DFT results

Q: What does hybrid DFT (HSE06) give for Th2FeNiSb2 in I-42d?
A: The theoretical minimum direct band gap is 1.06 eV and the theoretical band gap with SOC is 0.74 eV.

Q: What does hybrid DFT (HSE06) give for CsPaS$_3$ in Pm-3m, #221?
A: The theoretical minimum direct band gap is 2.09 eV.

Task: estimate the hybrid DFT (HSE06) result for CdZn4S5 in P3m1.
Answer: theoretical minimum direct band gap 2.58 eV
Experimentally, CdZn4S5 (alloy, F-43m) has a band gap of 3.25 eV (film, 190 nm, optical absorption).

Q: What does hybrid DFT (HSE06) give for Zn$_2$SnSiN$_4$ in Pmn2$_1$, #31?
A: The theoretical minimum direct band gap is 2.59 eV, the D$_{calc}$ is 5.90 g/cm3 and the ΔE vs. competing phases is 34 meV/atom.

Q: What does hybrid DFT (HSE06) give for Cu$_3$WO$_6$ in Pa-3, #205?
A: The theoretical minimum direct band gap is 3.42 eV.

Q: What does hybrid DFT (HSE06) give for InGaN$_2$ in P-4m2, #115?
A: The theoretical minimum direct band gap is 0.99 eV and the theoretical band gap with SOC is 0.99 eV.
In the lab, In0.5Ga0.5N (alloy, wurtzite, P63mc) shows a band gap of 1.75 eV (film, 295 K, optical absorption).

Task: estimate the DFT (r2SCAN) result for DyOF in F-43m, #216 (remark: 4f levels left out).
Answer: theoretical minimum direct band gap 6.40 eV

Q: What does r2SCAN+rVV10 give for Tl6Cd2Br3Cl7 in Cm?
A: The theoretical minimum direct band gap is 2.77 eV.

Q: What does hybrid DFT (HSE06) give for MoTe5O18 in P21?
A: The theoretical minimum direct band gap is 3.09 eV and the theoretical band gap with SOC is 3.02 eV.

Task: estimate the hybrid DFT (HSE06) result for ZrNiSn half-Heusler.
Answer: theoretical minimum direct band gap 1.23 eV and theoretical band gap with SOC 0.59 eV
Experiment gives it a smallest direct gap of 1.0 eV (half-Heusler, single crystal, optical reflectivity with Kramers-Kronig analysis) and a band gap of 0.46 eV (activation of high-temperature resistivity).

Task: estimate the hybrid DFT (HSE06) result for CaBi$_2$O$_6$ in P-31m, #162.
Answer: theoretical minimum direct band gap 2.83 eV and theoretical band gap with SOC 2.70 eV

Task: estimate the hybrid DFT (HSE06) result for Sr$_6$Ru$_3$O$_{14}$ in P3, #143.
Answer: theoretical minimum direct band gap 0.86 eV

Q: What does hybrid DFT (HSE06) give for Sr$_2$In$_2$S$_3$ in I2$_1$3, #199?
A: The theoretical minimum direct band gap is 0.76 eV.

Q: What does hybrid DFT (HSE06) give for AcAlO$_3$ in Pm-3m, #221?
A: The theoretical minimum direct band gap is 5.59 eV.

Q: What does hybrid DFT (HSE06) give for Ca$_4$SbSe$_3$ in Immm, #71?
A: The theoretical minimum direct band gap is 0.94 eV.

Q: What does hybrid DFT (HSE06) give for In$_2$SeS$_2$ in R3m, #160?
A: The theoretical minimum direct band gap is 1.25 eV and the theoretical band gap with SOC is 1.10 eV.